Computed values

According to PBEsol, ilmenite-type MgSnO3 in R-3 has a formation energy of -2.20 eV per atom.

At the PBE level, ScCr2C2 in Fddd shows a formation energy of -0.26 eV per atom.

According to PBE, BaHgO2 in P3121 has a cell volume per atom of 21.3 Å³/atom. In the lab, BaHgO2 (P6322) shows a volume of 20.59 Å³/atom (diffraction).

At the PBE level, FePtAuNi in Pmmm shows a cell volume per atom of 14.2 Å³/atom.

At the LDA level, AlBN2 in P3m1 (at p = 20 GPa) shows a theoretical minimum direct energy gap of 4.903 eV.

At the PBE level, InGa3N4 in P3m1 (-0.5% biaxial strain in the (0001) plane) shows a length of lattice vector a of 3.289 Å, a lattice parameter c of 10.86 Å, a density of 6.203 g/cm³, an average nearest-neighbour interatomic distance of 1.983 Å, a d_min(N–first shell) of 1.944 Å and a longest N–X distance (X = first-shell neighbor) of 2.196 Å.

According to HSE06, NaSr2AsCl2 in P-6m2 has a theoretical VBM–CBM gap of 0.76 eV.

At the PBE level, Ta2ZnGe in Pmmm shows a formation energy of 0.03 eV per atom.

According to PBE, Mg2SnSe3 in P-3m1 has a theoretical VBM–CBM gap of 0.67 eV.

According to PBE, willemite-II Si3N4 in I-43d (-1% biaxial strain in the (111) plane) (remark: doubtful) has a harmonic mean of the directional hole effective masses of 1.329 m_0 and a total energy per atom referenced to zero strain of 3.810 meV/atom.

According to vdW-DF-C09, SrH2 in Pnma (constrained to the BaH2 lattice) has a ΘD (elastic) of 292.0 K.

At the r²SCAN level, RuCo2Si6 in P-3m1 shows a length of lattice vector a of 3.771 Å, a lattice parameter c of 9.687 Å, a density of 5.394 g/cm³ and an average nearest-neighbour interatomic distance of 2.286 Å.

According to PBEsol, beta-quartz SiO2 (-3% equibiaxial strain in (0001)) has a theoretical minimum direct energy gap of 5.563 eV. When unstrained SiO2 (P42/mnm) is measured, the optical gap is 8.75 eV (single crystal, 290 K, optical absorption threshold).

According to PBE, Hf2ZrGeO8 in P2 has a cell volume per atom of 13.4 Å³/atom.

According to PBE, a free-standing 2D crystal of NiO has a total magnetic moment per atom of 0.61 μ_B/atom.

At the PBE level, GdAgS2 in R3m shows a cell volume per atom of 27.0 Å³/atom. In experiments on GdAgS2 (P21), the volume is 22.65 Å³/atom (diffraction).

According to PBEsol, ordered In0.5Al0.5N in P3m1 has a density of 5.463 g/cm³, an average nearest-neighbour interatomic distance of 1.953 Å, a length of lattice vector a of 3.307 Å, a lattice parameter c of 5.449 Å and a shortest distance between indium and a neighbouring atom of 2.095 Å.

At the PBE+D3(BJ) level, W3ReSe8 in P-6m2 (+1.6% uniaxial strain along [11-20], other dimensions held) shows a D(E) averaged from about 0.4 eV below to about 0.4 eV above EF of 0.241 states/eV per atom, a spin polarization near EF of 22.77 %, a maximum local spin moment of 0.416 μ_B, a total energy per atom referenced to zero strain of 1.958 meV/atom and a σ (uniaxial, tension positive) of 2.056 GPa.

According to PET-OMat-S (machine-learned potential), TiMoRe2 in Fm-3m (-2% equibiaxial strain in (110)) has a total energy per atom referenced to zero strain of 19.22 meV/atom and a mean in-plane stress σ∥ (positive = tensile) of -10.47 GPa.

At the PET-OMat-S (machine-learned potential) level, Sr2CdFeO4 in I4/mmm (-2.4% equibiaxial strain in (100)) shows a total energy per atom referenced to zero strain of 11.24 meV/atom and a mean in-plane stress σ∥ (positive = tensile) of -5.144 GPa.

At the LDA level, a free-standing 2D crystal of NbMoSe2Te2 (in-plane εxx = εyy = +1.5%) shows a D(E) averaged from about 0.2 eV below to about 0.2 eV above EF of 0.488 states/eV per atom.

At the PBE level, ordered Mg0.5Cd0.5WO3 in R3 shows a total DOS at the Fermi energy of 0.543 states/eV per atom.

At the HSE06@PBE level, BaSnZr2O6 in Pmm2 shows a theoretical minimum direct energy gap of 4.196 eV.

According to PBE, CdIn2Ge2 in I41/amd has a density of 6.333 g/cm³, an average nearest-neighbour interatomic distance of 2.897 Å, a length of lattice vector a of 5.148 Å, a lattice parameter c of 19.29 Å and an average distance from the Cd site to its 8 nearest neighbors of 3.039 Å.